Computed values

SrCaSb (space group I4/mmm) by BEEF-vdW → elastic constant C33 75.64 GPa, elastic constant C44 21.96 GPa, Poisson's ratio (Hill average) 0.189, longitudinal speed of sound in a polycrystal 4.019 km/s, transverse speed of sound in a polycrystal 2.489 km/s, elastic Debye temperature 248.7 K
Sc6CuAuIn4 (space group I4/mmm) by PET-OMat-S (machine-learned potential) → energy of formation -0.48 eV per atom
SrPb2SnTe4 (space group P2/m) by HSE06 (remark: doubtful) → hole mass (harmonic mean over directions) 0.106 m_e
Pb2TiNbO6 (space group P4/mmm), (001) in-plane biaxial strain of -1% by HISS → density of states within about 0.2 eV of the Fermi level 0.193 states/eV per atom, energy relative to the unstrained cell 3.370 meV/atom, mean in-plane stress, positive in tension -4.269 GPa
wurtzite boron phosphide, uniaxial [11-20] strain of +2% by GW (G0W0 from HSE06) → calculated smallest direct gap 3.670 eV [experiment: BP (F-43m): smallest direct gap = 4.25 eV (film, photo- and electroreflectance)]
BaCdPt2Ga (space group I-4m2) by HSE06 → energy of formation -0.69 eV per atom
TaRuN2 (space group P321) by WC (remark: doubtful: it includes the strain energy of another functional's geometry) → energy of formation -0.36 eV per atom
Mo2W5 (space group R-3m), cell parameters taken from Ti2W5 by PBEsol → density of states within about 0.2 eV of the Fermi level 0.490 states/eV per atom
Ca2CuGa (space group Fm-3m) by WC → lowest optical phonon at the zone centre (negative if imaginary) 80.75 cm⁻¹
Mg2Cd2S3Se (space group P3m1) by PBEsol → static permittivity 8.3
BeMgZn2S4 (space group P-42m) by PBEsol → mean electron mass 0.24 electron masses
Zr2GaN (space group R-3m) by PET-OMat-S (machine-learned potential) → elastic constant C44 66.11 GPa, Poisson's ratio (Hill average) 0.285, longitudinal speed of sound in a polycrystal 5.706 km/s, transverse speed of sound in a polycrystal 3.129 km/s, elastic Debye temperature 410.3 K